DFT results

trigonal Mn₄Fe₂Ga₃ in P-3m1; r²SCAN; mean atomic volume 13.6 A^3/atom
rhombohedral bismuth triselenide in R-3c; r2SCAN+rVV10; mean atomic volume 30.9 A^3/atom; vs measured: Bi2Se3 (R-3m): volume 28.38 Å³/atom (diffraction)
orthorhombic SrCuIn₅ in Cmmm; r²SCAN; mean atomic volume 25.6 A^3/atom
orthorhombic LaInGa₂O₆ in Pbcn; r²SCAN; mean atomic volume 13.2 A^3/atom
monoclinic Al₂VO₄ in C2/m; r2SCAN+U; mean atomic volume 9.6 A^3/atom
hexagonal BiPO4 in P3121; r²SCAN; mean atomic volume 15.3 A^3/atom; vs measured: volume 15.08 Å³/atom (diffraction)
hexagonal MnCo₂Al₂B in P6₃/mmc; r²SCAN; mean atomic volume 11.4 A^3/atom
tetragonal Mn₉Rh₉C₂ in P4₂/m; r²SCAN; mean atomic volume 13.4 A^3/atom
orthorhombic aluminum orthophosphate in Pnma; r²SCAN; mean atomic volume 10.1 A^3/atom; vs measured: AlPO4 (P3121): volume 12.89 Å³/atom (diffraction)
orthorhombic iron monosulfide in Fmmm; r²SCAN; mean atomic volume 18.9 A^3/atom; vs measured: FeS (P-62c): volume 15.10 Å³/atom (diffraction)
Rh5Pt in Cmmm; r²SCAN; mean atomic volume 14.0 A^3/atom
orthorhombic Cr₃BeP₂ in Pmc2₁; r²SCAN; mean atomic volume 12.0 A^3/atom
orthorhombic Re₆Mn₂₃ in Fmm2; r²SCAN; mean atomic volume 13.5 A^3/atom
tetragonal Sc₂V₂SnGe in I4mm; r²SCAN; mean atomic volume 19.4 A^3/atom
tetragonal Mg₅Te₄S in I-4m2; r2SCAN+rVV10; mean atomic volume 30.9 A^3/atom
triclinic CoPdZrO₆ in P-1; r2SCAN+U; mean atomic volume 11.6 A^3/atom
triclinic Au₅SbS₄ in P-1; r2SCAN+rVV10; mean atomic volume 22.9 A^3/atom
orthorhombic NiRuTaO₆ in Pmmm; r2SCAN+U; mean atomic volume 10.9 A^3/atom
monoclinic Y₄N₂Se₂S in C2/m; r²SCAN; mean atomic volume 22.3 A^3/atom
monoclinic Sc₅C₃As in C2/m; r²SCAN; mean atomic volume 15.5 A^3/atom
monoclinic SnTaO₄ in C2; r2SCAN+rVV10; mean atomic volume 12.7 A^3/atom
tetragonal K₅AgO₂S in P4/mmm; r2SCAN+rVV10; mean atomic volume 27.0 A^3/atom
trigonal ScAg₂Sn in P3m1; r²SCAN; mean atomic volume 20.5 A^3/atom
orthorhombic iron disilicide in Pmmn; r²SCAN; mean atomic volume 12.1 A^3/atom; vs measured: FeSi2 (P4/mmm): volume 12.88 Å³/atom (diffraction)
monoclinic Cu₂Hg₂SiSe₅ in C2; r2SCAN+rVV10; mean atomic volume 23.5 A^3/atom
monoclinic CrNbO₅ in P2₁/c; r2SCAN+U+rVV10; mean atomic volume 12.8 A^3/atom
tetragonal WRu₄₀Si₃₉ in I4/m; r²SCAN; mean atomic volume 12.5 A^3/atom
trigonal Na₂Li₄Ti₄Te₉ in P3m1; r²SCAN; mean atomic volume 25.2 A^3/atom
tetragonal dititanium trioxide in I4₁/amd; r2SCAN+U; mean atomic volume 10.8 A^3/atom; vs measured: Ti2O3 (R-3c): volume 10.53 Å³/atom (diffraction)
monoclinic SrAu₄S₃ in C2/m; r²SCAN; mean atomic volume 25.7 A^3/atom
rhombohedral HgBeSe₂ in R3m; r2SCAN+rVV10; mean atomic volume 22.5 A^3/atom
tetragonal RaAg₂Au₄ in P4₂/mnm; r²SCAN; mean atomic volume 22.1 A^3/atom